Simulation summary

Ba$_3$Hf$_2$ZrO$_9$ [#164]; HSE06; volume 14.6 Å³/atom
Lu2Te3 [Fddd]; r2SCAN+D4; volume 32.8 Å³/atom
TiFeH$_3$ [#99]; r2SCAN; volume 7.0 Å³/atom
Sr2InTcO6 [P4/m]; r2SCAN; volume 13.1 Å³/atom
Li$_2$Ca(CO$_3$)$_2$ [#148]; r2SCAN+rVV10; volume 10.4 Å³/atom
AgCuS$_4$ [#10]; r2SCAN+rVV10; volume 17.9 Å³/atom
CsBa$_2$F$_5$ [#44]; r2SCAN; volume 24.1 Å³/atom
Al$_4$CO$_4$ (aluminium tetraoxycarbide) [#9]; r2SCAN; volume 11.8 Å³/atom; vs measured: Al4CO4 (Cmc21): volume 12.46 Å³/atom (diffraction)
KMnCr2Te3 [P21/m]; PBE; volume 25.2 Å³/atom
KLa$_2$Zn$_3$Sn$_3$ [#187]; r2SCAN; volume 28.4 Å³/atom
La$_5$Tl$_3$I [#193]; PBE; volume 33.5 Å³/atom
Na$_2$LiAs [#63]; PBE; volume 23.1 Å³/atom
BaAu2SiS4 [I-42m]; HSE06; volume 22.9 Å³/atom
Rb2Li8Be2O7 [Cm]; PBE; volume 11.5 Å³/atom
Na$_{11}$Au$_9$ [#166]; r2SCAN; volume 21.5 Å³/atom
CaRe$_2$O$_8$ (calcium perrhenate) [#82]; r2SCAN; volume 14.8 Å³/atom